## barium metatitanate (Amm2, orthorhombic), ε_biax = -4.5% in the (010) plane
MACE-MPA-0 (machine-learned potential) results
cell volume per atom: 12.6 Å^3/atom
experiment: unstrained BaTiO3 (Amm2): volume 12.87 Å³/atom (diffraction)